DFT results

InPd2Li [Fm-3m] by HSE06 => density of states within about 0.2 eV of the Fermi energy 0.358 states/eV per atom, mean Fermi velocity ⟨vF⟩ 8.897 10⁵ m/s
Lu2C3N6 [R-3c], +1.6% uniaxial deformation along [1-100], cell otherwise fixed by PBEsol => strain energy per atom 1.034 meV atom⁻¹, applied uniaxial stress (σ > 0 for tension) 1.372 GPa
chalcopyrite cadmium tin diarsenide, +1.6% isotropic strain within the (110) plane by r²SCAN (remark: without LO-TO splitting) => top zone-centre optical mode 220 cm^-1
BaZrO3 [I4/mcm], -3% biaxial strain in the (001) plane by PBEsol => V/N 14.0 Å³ per atom [expt.: unstrained BaZrO3 (Pm-3m): volume 14.73 Å³/atom (diffraction)]